Ga₄In₂PAs₅ (space group Pmm2), uniaxially strained by -3.6% along [001]
functional: TM
computed Eg^dir: 0.511 eV

ordered InSe₀.₇₅S₀.₂₅ (space group R3m), uniaxially strained by +1% along [11-20]
functional: rVV10
remark: doubtful: the gap is so narrow that the bands may be crossed or inverted
computed Eg^dir: 0.196 eV

BaAs₂P (space group C2/m)
functional: r²SCAN
computed Eg^dir: 1.152 eV

tetragonal perovskite TiPbO₃
functional: HSE
computed Eg^dir: 3.885 eV

LaSc3GaN5 (space group R3m)
functional: HSE
computed Eg^dir: 1.617 eV

TiAg₄Te₄ (space group I-42m)
functional: BLYP
computed Eg^dir: 1.027 eV

IrCaCsH₆ (space group F-43m)
functional: r²SCAN
computed Eg^dir: 3.259 eV

Li2CdSnTe3Se (space group Cm)
functional: HSE
computed Eg^dir: 1.561 eV

Cd4ZnTe5 (space group I-4m2)
functional: N12
computed Eg^dir: 0.720 eV
lab value: Cd0.8Zn0.2Te (alloy, F-43m): optical gap 1.57 eV (300 K, transmission cut-on energy, optical transmission)

Ta₂O₅ (space group Cmmm), at a pressure of 3 GPa
functional: GGA-PBEsol
computed Eg^dir: 2.737 eV
lab value: Ta2O5 (Amm2) at ambient pressure: band gap 4.0 eV (powder, diffuse reflectance)

BaP (space group C2/m)
functional: HSE
computed Eg^dir: 0.336 eV

AlTlSrTeSe₃ (space group Aem2)
functional: GGA-PBEsol
remark: doubtful: the gap is so narrow that the bands may be crossed or inverted
computed Eg^dir: 0.291 eV

MoScN₃ (space group Ama2)
functional: HSEsol
computed Eg^dir: 2.222 eV

SnSi2Ge3 (space group I-4m2), -2% uniaxial strain along [001]
functional: LC-ωPBE
computed Eg^dir: 4.907 eV

Zn₆Te₅S (space group Cm), biaxial ε∥ = +2%, (001) plane
functional: M05-2X
computed Eg^dir: 3.978 eV

NbGaBa₂O₆ (space group Fm-3m)
functional: GW (G0W0@HSE06)
computed Eg^dir: 5.295 eV

wurtzite BP (space group P63mc)
functional: GW (G0W0@HSE06)
computed Eg^dir: 3.932 eV
lab value: BP (F-43m): smallest direct gap 4.25 eV (film, photo- and electroreflectance)

cubic Hf₃N₄, uniaxially strained by -1.5% along [110]
functional: HISS
computed Eg^dir: 2.404 eV
E_strain: 2.685 meV atom⁻¹
σ (uniaxial, tension positive): -5.574 GPa
lab value: unstrained Hf3N4 (cubic Th3P4 type, I-43d): band gap 1.8 eV (nearly direct; spectroscopy combined with theory, soft X-ray spectroscopy)

KH₄WNS₄ (space group I-4)
functional: HSE06+D3
computed Eg^dir: 2.906 eV

GeSe2O6 (space group P21/c), +1% biaxial strain in the (100) plane, other dimensions held
functional: HSE
computed Eg^dir: 5.742 eV
lab value: unstrained GeSe2O6 (P21/c): band gap 5.27 eV (powder, optical diffuse reflectance)

AuSr₂P (space group Fm-3m)
functional: HSE
computed Eg^dir: 1.309 eV

SnGe₃SeTe₃ (space group R3m)
functional: r²SCAN
computed Eg^dir: 0.357 eV

ZrS3 (space group P21/m)
functional: LDA
computed Eg^dir: 1.076 eV
lab value: smallest direct gap 2.57 eV (ZrSe3 type, single crystal, E perpendicular to b, optical absorption)

K2PtS2 (space group Immm)
functional: GGA-PBEsol
computed Eg^dir: 1.827 eV

scheelite LuNbO4 (space group I41/a)
functional: HSE
computed Eg^dir: 5.452 eV

Y2S2Se (space group Immm), on the lattice of Sc2S2Se
functional: HSE
computed Eg^dir: 2.651 eV

NbAlSr₂O₆ (space group Fm-3m), +3% biaxial strain in (111), no Poisson relaxation
functional: r²SCAN
computed Eg^dir: 3.232 eV

ZnN₆ (space group P2₁/c), biaxial ε∥ = +1.5%, (100) plane
functional: HSE06+D3(BJ)
computed Eg^dir: 5.349 eV

Cs₅F₄Br (space group C2/m)
functional: r²SCAN
computed Eg^dir: 4.918 eV

Zr3N4 (space group R-3m), -1.6% biaxial strain in the (0001) plane
functional: HSE
computed Eg^dir: 2.179 eV
lab value: unstrained Zr3N4 (cubic Th3P4 type, I-43d): band gap 1.6 eV (direct; spectroscopy combined with theory, soft X-ray spectroscopy)

In₂MgS₄ (space group I-42m)
functional: HSE
computed Eg^dir: 2.768 eV

Ca₄B₂O₆BrCl (space group P3m1)
functional: HSE
computed Eg^dir: 4.923 eV
hole eff. mass (directional harmonic avg.): 1.317 m₀